NbAu₅ [Cmmm] by MACE-MPA-0 (machine-learned potential) (remark: doubtful: it relaxed to a cell whose proportions differ from the given one's by over 8%; without LO-TO splitting) -> top optical phonon 146 cm-1
ZnGeTeO₆ [P312] by SevenNet-l3i5+D3(BJ) (machine-learned potential) (remark: without LO-TO splitting) -> top optical phonon 676 cm-1
Cu3Au-type VPt₃, under uniaxial strain of +3% in the [001] direction, other dimensions fixed by DFT (PBEsol) (remark: without LO-TO splitting) -> top optical phonon 175 cm-1
GaAl₂N₃ [P6₃mc], at p = 8 GPa by DFT (r2SCAN) (remark: without LO-TO splitting) -> top optical phonon 900 cm-1
BaAg₂Si₂ [I4/mmm], -1% equibiaxial strain in (110) by DFT (r2SCAN) (remark: without LO-TO splitting) -> top optical phonon 369 cm-1
ordered ScSi₀.₅Ge₀.₅ [Amm2], under +3.38% shear between [010] and [001] by DFT (r2SCAN) (remark: without LO-TO splitting) -> top optical phonon 333 cm-1
ordered InP₀.₈As₀.₂ [R3m] by GFN1-xTB (tight binding) (remark: without LO-TO splitting) -> top optical phonon 349 cm-1
BeCd₄Se₃Te₂ [Imm2] by DFT (PBEsol) (remark: without LO-TO splitting) -> top optical phonon 435 cm-1
gamma′-TiCo₃, -1.2% equibiaxial strain in (111) by MACE-MPA-0 (machine-learned potential) (remark: without LO-TO splitting) -> top optical phonon 293 cm-1
Mg₂Pb₃S₃Se₂ [R-3m], -2% equibiaxial strain in (10-10) by hybrid DFT (HSE06) (remark: without LO-TO splitting) -> top optical phonon 311 cm-1
Mg3N2 [R-3c], at 8 GPa by DFT (r2SCAN) (remark: without LO-TO splitting) -> top optical phonon 628 cm-1
post-perovskite MgGeO₃ [Cmcm], (010) plane strained biaxially by +2%, remaining dimensions unchanged by DFT (r2SCAN) (remark: without LO-TO splitting) -> top optical phonon 710 cm-1; vs experiment: unstrained MgGeO3 (R-3): highest zone-centre phonon = 722 cm⁻¹ (powder, Raman and infrared spectroscopy)
RuZn₂Al₆ [P-62m] by PET-OMat-S (machine-learned potential) (remark: without LO-TO splitting) -> top optical phonon 342 cm-1
PtCu3 [Pm-3m] by PET-OMAD-S (machine-learned potential) (remark: without LO-TO splitting) -> top optical phonon 234 cm-1
ZnIn₂Se₄ [P-42m], +1% equibiaxial strain in (001) by DFT (PBEsol) (remark: without LO-TO splitting) -> top optical phonon 208 cm-1
CrGeF₆ [P-1], using the CuGeF₆ cell parameters by DFT (r2SCAN) (remark: without LO-TO splitting) -> top optical phonon 652 cm-1
MnFe₂Ga [Fm-3m], using the MnFe₂Si cell parameters by hybrid DFT (HSE06) (remark: doubtful; without LO-TO splitting) -> top optical phonon 293 cm-1
SrGeF₆ [R-3m] by PET-MAD-S 1.6+D3(BJ) (machine-learned potential) (remark: without LO-TO splitting) -> top optical phonon 643 cm-1
B-V₂O₅, (010) plane strained biaxially by +4.5%, remaining dimensions unchanged by DFT (r2SCAN) (remark: without LO-TO splitting) -> top optical phonon 948 cm-1; vs experiment: unstrained V2O5 (layered V2O5 (PDF 41-1426), Pmmn): highest zone-centre phonon = 996 cm⁻¹ (powder, operando Raman spectroscopy)
La₂NiInC [P4/mmm] by DFT (PBEsol) (remark: without LO-TO splitting) -> top optical phonon 764 cm-1
C₃BrN [P2₁/m] by rVV10 (remark: doubtful: it relaxed to a cell whose proportions differ from the given one's by over 8%; without LO-TO splitting) -> top optical phonon 2229 cm-1
SnGeTiO₆ [P312] by SOGGA11 (remark: without LO-TO splitting) -> top optical phonon 686 cm-1
Ta₂NbN₃ [Cm] by DFT (PBEsol) (remark: without LO-TO splitting) -> top optical phonon 591 cm-1
Au₅Ag [Cmmm] by DFT (PBEsol) (remark: without LO-TO splitting) -> top optical phonon 158 cm-1